Calculated properties

- WZ indium monophosphide, at 300 K: r2SCAN+rVV10 κL along a 58 W/(m K), κL along b 58 W/(m K), lattice thermal conductivity along the c axis 58 W/(m K); vs experiment: InP (F-43m): thermal conductivity 68 W/(m K) (300 K, handbook value); InP (cubic, F-43m): thermal conductivity 68 W/(m K) (300 K)
- cubic magnesium telluride (F-43m, cubic), positive charge carriers (holes): HSE06 + spin-orbit coupling S (900 K, doping 1e+18 cm⁻³) 701 μV K⁻¹, S (900 K, doping 1e+19 cm⁻³) 504 μV K⁻¹, S (900 K, doping 1e+20 cm⁻³) 309 μV K⁻¹, S (900 K, doping 1e+21 cm⁻³) 141 μV K⁻¹
- rhombohedral LuBiO3 (R-3, rhombohedral): DFT-r2SCAN dimensionless Fröhlich coupling strength for electrons 2.31, stabilisation energy of the electron polaron 140 meV, polaron-renormalized electron effective mass 1.3 mₑ, hole polaron coupling constant (Froehlich alpha) 4.67, E_bind of the hole polaron 297 meV, averaged LO-phonon energy ELO 59 meV
- rhombohedral La2ZnFeO6 (R-3, rhombohedral): r2SCAN+U mean vibrational frequency 279 cm⁻¹, TD derived from the average phonon frequency 536 K, largest phonon band gap 0 cm⁻¹, energy of zero-point lattice vibrations 52.0 meV atom⁻¹, specific heat cv at 298 K 0.423 J g⁻¹ K⁻¹
- tetragonal MgHg2 (I4/mmm, tetragonal): DFT-r2SCAN first moment of the normalized magnesium partial phonon density of states 152 cm⁻¹, first moment of the normalized mercury partial phonon density of states 59 cm⁻¹
- tetragonal Ca2Pt3CuSi4 (P-4m2, tetragonal): DFT-r2SCAN a-axis plasma energy 5.7 eV, plasma frequency ωp along c 2.8 eV
- rhombohedral Y3ScO6 (R-3, rhombohedral): DFT-r2SCAN dimensionless Fröhlich coupling strength for electrons 1.93, stabilisation energy of the electron polaron 152 meV, polaron-renormalized electron effective mass 0.90 mₑ, averaged LO-phonon energy ELO 77 meV
- triclinic C6H6CdINO3 (P-1, triclinic), positive charge carriers (holes): r2SCAN + spin-orbit coupling (remark: The holes are so heavy that they may hop rather than move in bands, which the calculation assumes) S (900 K, doping 1e+18 cm⁻³) 770 μV K⁻¹, S (900 K, doping 1e+19 cm⁻³) 572 μV K⁻¹, S (900 K, doping 1e+20 cm⁻³) 373 μV K⁻¹, S (900 K, doping 1e+21 cm⁻³) 171 μV K⁻¹